crystal & space group & method & volume per atom [A^3/atom] & measured \\
\hline
rhombohedral NaSc2AsS2 & R3m, #160 & r2SCAN meta-GGA & 20.6 & - \\
monoclinic Ho2Sc3Se2S4 & C2/m, #12 & revTPSS & 21.0 & - \\
Mn2Si13C11N4 & Cmc21 & r2SCAN meta-GGA & 10.4 & - \\
cubic perovskite KMgH3 & - & r2SCAN+rVV10 & 12.6 & volume = 13.04 Å³/atom (diffraction) \\
TiMo2C2 & P-3m1 & DFT (PBEsol) & 11.2 & - \\
monoclinic Dy5S7 & C2/m, #12 & r2SCAN+rVV10 & 22.4 & - \\
tetragonal CaSO4 & I41/amd, #141 & r2SCAN meta-GGA & 12.4 & CaSO4 (Cmcm): volume = 12.73 Å³/atom (diffraction) \\
monoclinic B6O7N5H11 & P21, #4 & HSE06+D3 & 8.4 & - \\
monoclinic BPON2 & Cc, #9 & r2SCAN meta-GGA & 9.1 & - \\
WRe6Pt & P-6m2 & r2SCAN meta-GGA & 14.8 & - \\
rhombohedral Li3CrF6 & R3, #146 & r2SCAN+U & 9.7 & - \\
monoclinic Te8S & C2, #5 & r2SCAN+rVV10 & 33.4 & - \\
rhombohedral CsK2Ag3P2 & R-3m, #166 & r2SCAN+rVV10 & 26.9 & - \\
Hf6Po2S & P-3m1 & r2SCAN meta-GGA & 22.8 & - \\
SnTa2MoSe3S3 & P63 & HSEsol & 21.4 & - \\
monoclinic CoTiTa2O8 & C2/m, #12 & r2SCAN+U & 11.2 & - \\
K5Cu3O4 & P21 & r2SCAN+U & 21.1 & - \\
rhombohedral Hf3TaPbBi3 & R3, #146 & r2SCAN meta-GGA & 23.1 & - \\
Cd3MnO4 & Pm-3m & r2SCAN+U & 12.6 & - \\
hexagonal LiCuO2 & P63/m, #176 & r2SCAN+U & 14.5 & - \\
Ge3As4 & I-42m & r2SCAN meta-GGA & 23.5 & - \\
monoclinic KAsSeS & Cc, #9 & r2SCAN+rVV10 & 29.1 & - \\
monoclinic Hf2TiNb3O9N3 & P21, #4 & HSE06 hybrid DFT & 11.4 & - \\
triclinic SmYbHf2Si8C3N11 & P1, #1 & r2SCAN meta-GGA & 11.3 & - \\